DFT results

Compound, Space group, Case, Functional, Remark, Result, experiment
FeMn, "P4/mmm, tetragonal", -, PET-OMat-S (machine-learned potential), -, volume per atom 11 Å^3/atom, -
CuLiH₂, "R3̄m, rhombohedral", started as C2/m, GGA-PBE, -, calculated density 3.327 g/cc; average nearest-neighbour interatomic distance 1.630 Å; unit-cell parameter a 2.949 Å; lattice parameter c 14.41 Å; shortest distance between copper and a neighbouring atom 1.537 Å, -
Nb2Se3S, -, "sheet, +0.75% biaxial strain in its plane", GGA-PBEsol, -, DOS near E_F (about ±0.2 eV) 0.800 states/eV per atom; strain energy 1.181 meV per atom; mean in-plane 2D stress (positive = tensile) 0.972 N/m, -
GeSi₂C₂, "R3m, rhombohedral", -, LDA, -, DOS near E_F (about ±0.2 eV) 0.213 states/eV per atom, -
Mo₃TaC₄, "Pm3̄m, cubic", -, rVV10, -, DOS near E_F (about ±0.2 eV) 0.582 states/eV per atom; VRH shear modulus G 164.6 GPa; E_VRH 420.2 GPa; elastic tensor component C11 629.5 GPa; elastic tensor component C12 155.4 GPa; elastic tensor component C44 128.5 GPa, -
Ni₃RuSi₈, "C2/m, monoclinic", at 4.5 GPa, GFN1-xTB (tight binding), -, volume per atom 15 Å^3/atom, -
SnSi3O8, C2, -, LDA+U, -, volume per atom 13 Å^3/atom, -
hexagonal diamond silicon, -, -, MACE-MPA-0 (machine-learned potential), -, volume per atom 21 Å^3/atom, Si (Fd-3m): volume 20.02 Å³/atom (diffraction)
SnHfSe₄, -, "isolated sheet, on the lattice of HfSnS4", r²SCAN, -, average nearest-neighbour interatomic distance 2.654 Å; thickness between the outermost atoms 3.252 Å; avg. NN distance at the Se site (3 neighbors) 2.669 Å, -
SrCoTeO2, P4/mmm, -, GGA-PBE, -, calculated density 5.608 g/cc; average nearest-neighbour interatomic distance 2.367 Å; unit-cell parameter a 4.195 Å; lattice parameter c 5.150 Å; avg. NN distance at the Te site (2 neighbors) 2.575 Å, -
V₂Ti₂WC₅, "R3m, rhombohedral", +0.8% biaxial strain in the (0001) plane, GGA-PBE, -, unit-cell parameter a 3.045 Å; lattice parameter c 36.88 Å; calculated density 7.428 g/cc; average nearest-neighbour interatomic distance 2.135 Å; distance from carbon to the closest atom in its first coordination shell 2.082 Å; maximum distance from C to its first-shell neighbors 2.183 Å, -
HfCuBaO₄, "I4mm, tetragonal", at 8 GPa, LDA, -, computed electronic band gap 0.0 eV, -
Pb6SSe5, Cm, -, GGA-PBE, -, calculated density 6.424 g/cc; average nearest-neighbour interatomic distance 2.977 Å; unit-cell parameter a 15.30 Å; length of lattice vector b 5.182 Å; lattice parameter c 10.89 Å; conventional unit-cell parameter β 91.11 deg, -
RuCaO₂Se, "P4/mmm, tetragonal", at 5 GPa, LDA, doubtful, magnetic moment per atom 0.0 μ_B/atom, -
YNbO₄ (yttrium niobate), "Cmmm, orthorhombic", at 5 GPa, GGA-PBE, -, unit-cell parameter a 6.887 Å; length of lattice vector b 7.074 Å; lattice parameter c 3.223 Å; calculated density 5.198 g/cc; average nearest-neighbour interatomic distance 2.020 Å; distance from yttrium to the closest atom in its first coordination shell 2.206 Å, "YNbO4 (β-fergusonite, C2/c) at ambient pressure: density 5.57 g/cm³ (calculated from cell)"
cubic BaTiO3, Pm-3m, -1.6% biaxial strain in the (001) plane, GGA-PBEsol, -, m_e* 0.56 m0, "unstrained BaTiO3 (phase not stated): electron mass 10 m_e (smallest effective mass, slightly oxygen-deficient)"
GaB₇N₄As₄, "Pmm2, orthorhombic", -, rev-vdW-DF2, -, calculated density 3.826 g/cc; average nearest-neighbour interatomic distance 1.634 Å; unit-cell parameter a 6.103 Å; length of lattice vector b 6.726 Å; lattice parameter c 5.299 Å; avg. NN distance at the As site (3 neighbors) 1.932 Å, -
Al₂GaP₂As, "Imm2, orthorhombic", -, GGA-PBE, -, lowest optical phonon frequency at Γ (imaginary shown as negative) 100.3 cm^-1, -
SnHfPb₂O₆, "P4/mmm, tetragonal", at 10 GPa, r²SCAN, -, m_h* (harmonic average over directions) 0.505 m0, -
SnSi2O6, C2, +2.4% biaxial strain in the (100) plane, revPBE+D3(BJ), -, volume per atom 14 Å^3/atom, -
Zr2AlN, P63/mmc, -, r²SCAN, -, DOS near E_F (about ±0.2 eV) 0.375 states/eV per atom, -
Mg2SnGeO6, R3, -, rigid-ion Morse (force field), without LO-TO splitting, highest phonon wavenumber at q = 0 (without LO–TO splitting) 805 cm^-1, -
NbAlB4, Pmmm, -, GGA-PBE, -, lowest optical phonon frequency at Γ (imaginary shown as negative) 174.6 cm^-1, -
CeB₆ (cerium hexaboride), "Pm3̄m, cubic", +0.5% uniaxial strain along [111], SevenNet-l3i5 (machine-learned potential), -, lowest optical phonon frequency at Γ (imaginary shown as negative) 144.5 cm^-1, -